DFT results

DFT-PBEsol run on Pd6NiPtGe4Si4 in Cm finished: calculated bandgap energy = 0.00 eV
DFT-PBE run on Zr2AuSe4 in Fd-3m finished: calculated bandgap energy = 0.00 eV
SCAN run on (0001) dhcp Au surface, 16.8 Å thick film finished: calculated bandgap energy = 0.00 eV [observed: bulk Au (Fm-3m): band gap 0 eV (a metal, no gap)]
DFT-HSE06 run on Sb2Se3 in Pnma, no. 62, free-standing 2D crystal, 1 monolayer (remark: doubtful: the step to a band edge, which was taken from another method's bands, may not hold here) finished: calculated bandgap energy = 1.37 eV [observed: bulk Sb2Se3 (orthorhombic, Pnma): band gap 1.2 eV]
HSE06@PBE run on CdZnSeTe in R3m, no. 160 finished: calculated bandgap energy = 1.46 eV
PBE0@PBE run on δ-GaSe in P63mc finished: calculated bandgap energy = 2.16 eV [observed: GaSe (P63mc): band gap 3.5 eV (film, 1 layer, 77 K, scanning tunnelling spectroscopy)]
PBE+D3 run on 3C-SiC in F-43m, no. 216 finished: calculated bandgap energy = 1.38 eV [observed: band gap 2.36 eV (3C, approximate)]
DFT-HSE06 run on Cs2MnH6 in Fm-3m, no. 225 finished: calculated bandgap energy = 4.30 eV
DFT-HSE06 run on (0001) α-quartz GeO2 surface, 5.8 Å thick film finished: calculated bandgap energy = 3.47 eV [observed: bulk GeO2 (hexagonal, quartz type, P3121): band gap 6.6 eV]
DFT-PBEsol run on WMnAs in P4/nmm, no. 129 finished: calculated bandgap energy = 0.00 eV
HSE06@PBE run on (11-20) NaBiSSe surface in R3m, no. 160, 4.1 Å thick film finished: calculated bandgap energy = 2.92 eV
r²SCAN+D4 run on Sb2SeTe2 in R3m, no. 160, free-standing 2D crystal, 2 layers thick finished: calculated bandgap energy = 0.49 eV [observed: bulk Sb2SeTe2 (alloy, R-3m): band gap 0.24 eV (300 K, infrared transmission)]
HSE06@PBE run on (010) Ga4AlAs5 surface in Cm, no. 8, 6.0 Å thick film finished: calculated bandgap energy = 0.81 eV [observed: Al0.2Ga0.8As (alloy, F-43m): band gap 1.76 eV (film, low temperature, -400 mV bias, photocurrent onset)]
rev-vdW-DF2 run on perovskite BaZrS3 in Pnma finished: calculated bandgap energy = 0.99 eV [observed: band gap 1.81 eV (distorted perovskite, ceramic, 300 K, photoluminescence)]
r²SCANh+D4 run on beta-InSe, free-standing 2D crystal, 1 monolayer finished: calculated bandgap energy = 2.64 eV [observed: InSe (P63/mmc): band gap 1.34 eV (as the energy of the lowest free exciton, at 17 K, by optical absorption, on a single crystal)]
HSE06@PBE run on In2GaAl3P3N3 in Cm, no. 8 finished: calculated bandgap energy = 1.58 eV